[PBE0] HfTi2VO8 (No. 8): magnetization M = 0.08 μ_B/atom
[DFT-PBEsol] SrSi2 (P6/mmm): density of states within about 0.2 eV of the Fermi energy = 0.569 states/eV per atom, average band velocity magnitude at EF = 6.196 10⁵ m/s
[hybrid DFT (HSE06)] InGa2Sb3 (No. 8), Cm site ordering, fraction of unlike pairs = 50% (remark: doubtful: it includes the strain energy of another functional's geometry): energy measured from that of the Cm ordering with an unlike-pair fraction of 44% = -5.474 meV atom⁻¹
[DFT-PBE] ZnAl2O4 spinel, +1.5% (001) biaxial strain (remark: without LO-TO splitting): highest phonon wavenumber at q = 0 (without LO–TO splitting) = 725 1/cm [experiment: unstrained ZnAl2O4 (Fd-3m): highest zone-centre phonon = 758 cm⁻¹ (single crystal, Raman)]
[DFT-PBE] Cu5NiSn2 (No. 6): density of states within about 0.2 eV of the Fermi energy = 0.340 states/eV per atom
[PET-OMat-S (machine-learned potential)] In2SbCl (No. 31), -1% [010] uniaxial strain (remark: without LO-TO splitting): highest phonon wavenumber at q = 0 (without LO–TO splitting) = 201 1/cm
[DFT-PBEsol] CdZnSi2O6 (R3), +4.5% biaxial strain in the (0001) plane: conduction-band effective mass = 0.27 m_e
[PET-OMAD-S (machine-learned potential)] WO3 (No. 63), +0.8% (010) biaxial strain: average volume per atom = 14.1 Å^3/atom [experiment: unstrained WO3 (P21/c): volume = 13.24 Å³/atom (diffraction)]
[SevenNet-l3i5+D3(BJ) (machine-learned potential)] MgTiO3 (No. 99) (remark: without LO-TO splitting): highest phonon wavenumber at q = 0 (without LO–TO splitting) = 821 1/cm [experiment: MgTiO3 (R-3): highest zone-centre phonon = 714 cm⁻¹ (powder, 293 K, Raman spectroscopy)]
[DFT (r2SCAN)] CaMgSi2O6 diopside, -2% (001) biaxial strain: conduction-band effective mass = 0.45 m_e
[PET-OMAD-S (machine-learned potential)] CaLa2Sc (P-3m1): Hill-averaged shear modulus GH = 3.95 GPa, Hill-averaged Young's modulus = 11.24 GPa, second-order elastic constant C11 = 31.38 GPa, second-order elastic constant C12 = 29.59 GPa, second-order elastic constant C13 = 13.71 GPa, second-order elastic constant C33 = 46.02 GPa
[mBJ] orthorhombic tridymite (SiO2) (No. 20), -0.75% [100] uniaxial strain: calculated minimum direct band gap = 8.731 eV [experiment: unstrained SiO2 (P42/mnm): optical gap = 8.75 eV (single crystal, 290 K, optical absorption threshold)]
[DFT-PBEsol] InGa5N6 (No. 8), under uniaxial strain of +3% in the [001] direction, other dimensions fixed: calculated electronic band gap = 0.94 eV
[DFT (LDA)] HfWO5 (No. 107) (remark: doubtful: it includes the strain energy of another functional's geometry): E_f = -2.88 eV/atom
[MACE-MPA-0 (machine-learned potential)] TiCoPdSn (No. 216), under an applied pressure of 15 GPa: average volume per atom = 14.2 Å^3/atom
[GFN1-xTB (tight binding)] InGa2As3 (C222): average volume per atom = 24.4 Å^3/atom